DFT results

Crystal & System & Theory & Pourbaix decomposition energy at pH 7 and 0.6 V [eV/atom] & Proportion of atoms other than O and H forming aqueous or gaseous species at 0.6 V and pH 7 [%] & Volume of oxygen-bearing solid decomposition products relative to the original volume at 0.6 V and pH 7 \\
\hline
tetragonal BCr2 & pH: 7 & a Pourbaix diagram (r2SCAN, with tabulated energies of ions and oxides) & 3.79 & 33 & 1.7 \\